1. InSbS3 (space group P3m1): MACE-MPA-0+D3(BJ) (machine-learned potential) shear modulus (Hill average) 14.41 GPa, Young's modulus (Hill average) 38.17 GPa, elastic constant C11 81.34 GPa, elastic constant C12 44.59 GPa, elastic constant C13 19.65 GPa, elastic constant C33 36.29 GPa
2. Cs6RbKHg4P4 (space group Cm), at the lattice parameters of Cs6RbKAu4P4: HSE06 density of states within about 0.4 eV of the Fermi level 0.254 states/eV per atom
3. Ag2GeSiTe4 (space group Fmm2), -1% uniaxial deformation along [001]: HSE06 calculated smallest direct gap 0.642 eV
4. iridium copper oxide IrCuO4 (space group I41md): PBEsol density of states within about 0.4 eV of the Fermi level 0.597 states/eV per atom, shear modulus (Hill average) 64.22 GPa, Young's modulus (Hill average) 175.0 GPa, elastic constant C11 410.6 GPa, elastic constant C12 63.69 GPa, elastic constant C13 151.9 GPa
5. cesium nickel fluoride Cs2NiF4 (space group I4/mmm): PBEsol formation energy -2.31 eV/atom
6. neodymium copper oxide Nd2CuO4 (space group I4/mmm): SevenNet-l3i5 (machine-learned potential) volume 13.9 Å³/atom; vs experiment: volume = 13.45 Å³/atom (20 K, diffraction)
7. ruthenium iron phosphide RuFeP4 (space group P2/m): HSE06 hole mass (harmonic mean over directions) 0.299 m_e
8. intermetallic Sr3Bi2 (space group R-3c): LDA calculated smallest direct gap 0.497 eV
9. Mo3S2Te4 (space group P3m1): HSE06 calculated band gap 0.00 eV
10. In3GaSe3S (space group Cm), (100) in-plane biaxial strain of +2%: MACE-MPA-0+D3(BJ) (machine-learned potential) volume 29.0 Å³/atom
11. gallium vanadium oxide Ga3VO7 (space group R3m): PBEsol volume 12.0 Å³/atom
12. intermetallic Co3Ni2 (space group P4/mmm), +2.25% (110) biaxial strain, out-of-plane dimension fixed: PBEsol net magnetic moment 1.27 μB/atom; vs experiment: unstrained Co0.6Ni0.4 (alloy, Fm-3m): saturation moment per atom = 1.33 μB